First-principles data

Crystal & Symmetry & System & Functional & Remark & Result & lab value \\
\hline
TiHfSe$_{4}$ & Imma, orthorhombic & - & DFT-PBE & - & computed band gap 0.00 eV & - \\
Ta$_{4}$CN & P31m, trigonal & -0.5% biaxial strain in the (0001) plane & DFT-PBEsol & - & N(E) within ~0.4 eV of E$_{F}$ 0.330 states/eV per atom; strain energy E$_{s}$ 1.290 meV per atom; direction-averaged in-plane stress σ$_{ip}$ (positive for tension) -2.752 GPa & - \\
SnSi$_{3}$C$_{4}$ & P3m1, trigonal & - & LAK & - & volume 11.9 A^3/atom & - \\
WMoS$_{4}$ & Cm, monoclinic & -2.4% biaxial strain in the (100) plane & r²SCAN+D3(BJ) & - & longest Mo–X distance (X = first-shell neighbor) 2.391 Å; relative change in the (100) interplanar spacing 1.280 % & - \\
Ge3Si3N8 & P-6 & - & GLLB-SC & - & computed band gap 5.15 eV & - \\
PbTiCl$_{6}$ & R3, rhombohedral & - & PET-OMat-S+D3(BJ) (machine-learned potential) & - & lowest q = 0 optical phonon frequency ν$_{opt}$ (minus sign if imaginary) 37.85 cm-1 & - \\
zirconium titanate & P2/c, monoclinic & - & DFT-PBEsol & - & conduction-band effective mass 0.68 m0 & - \\
CdCrSi & C2, monoclinic & - & SCAN & - & net magnetization 0.51 μ_B/atom & - \\
CaMg2Sb2 & P-3m1 & - & WC & - & G$_{VRH}$ 27.86 GPa; VRH Young's modulus 68.48 GPa; C11 82.81 GPa; C12 28.59 GPa; C13 22.65 GPa & - \\
Cu$_{2}$CoPtAl$_{4}$ & Cmmm, orthorhombic & - & DFT (LDA) & - & N(E) within ~0.2 eV of E$_{F}$ 0.412 states/eV per atom; spin polarisation of the electronic states near the Fermi level -9.68 %; largest single-site spin moment (m$_{max}$) 0.199 Bohr magnetons & - \\
TlGaSSe & R3m, rhombohedral & - & DFT-r2SCAN & - & volume 23.0 A^3/atom & - \\
Zr$_{2}$Ni & I4/mcm, tetragonal & at 1.5 GPa & PET-MAD-S 1.6 (machine-learned potential) & - & volume 18.3 A^3/atom & Zr2Ni (I4/mcm) at ambient pressure: volume 18.47 Å³/atom (diffraction) \\
Pb2SnCd2Te5 & R3m & - & DFT-PBEsol & - & ρ 7.704 g/cc; average nearest-neighbor distance ⟨d$_{NN}$⟩ 3.071 Å; cell length a 4.413 Å; cell length c 53.51 Å; average distance from the Te site to its 6 nearest neighbors 3.113 Å & - \\
BaSrTi2O6 & Fm-3m & +1.5% biaxial strain in the (001) plane, other dimensions held & DFT-r2SCAN & doubtful & hole effective mass m$_{h}$* harmonically averaged over directions 1.203 m0 & - \\
HfNb$_{2}$V$_{3}$N$_{6}$ & P3m1, trigonal & -1% uniaxial strain along [11-20] & BLYP & - & N(E) within ~0.4 eV of E$_{F}$ 0.383 states/eV per atom & - \\
WCr$_{2}$B$_{3}$ & Amm2, orthorhombic & - & PET-OMat-S (machine-learned potential) & - & ΔE$_{f}$ -0.45 eV/atom & - \\
IrPtSi$_{2}$ & Pmn2$_{1}$, orthorhombic & +1% uniaxial strain along [100] & r²SCAN+SOC & - & N(E) within ~0.2 eV of E$_{F}$ 0.125 states/eV per atom & - \\
W2MoS6 & - & sheet, +1% biaxial strain in its plane & rVV10 & - & computed minimum vertical band gap 1.749 eV & - \\
HfSSe & C2/m & - & r²SCAN+rVV10 & without LO-TO splitting & ω$_{max}$(Γ) 315 cm-1 & - \\
wurtzite GaSb & P63mc & -3% biaxial strain in the (10-10) plane & DFT-PBEsol & - & volume 27.4 A^3/atom & - \\
Pb$_{2}$TaSnO$_{6}$ & Fm$\bar{3}$m, cubic & - & DFT-PBEsol & - & ΔE$_{f}$ -1.79 eV/atom & - \\
WSeTe & P$\bar{6}$m2, hexagonal & +1% biaxial strain in the (0001) plane & rev-vdW-DF2 & - & volume 23.3 A^3/atom & - \\
Ga$_{3}$ScAl$_{2}$N$_{6}$ & P31m, trigonal & +0.5% biaxial strain in the (0001) plane & DFT-PBE & - & conduction-band effective mass 0.24 m0 & - \\
YScSi$_{2}$O$_{7}$ & C2, monoclinic & +1.2% biaxial strain in the (001) plane & DFT-r2SCAN & - & computed minimum vertical band gap 5.362 eV & - \\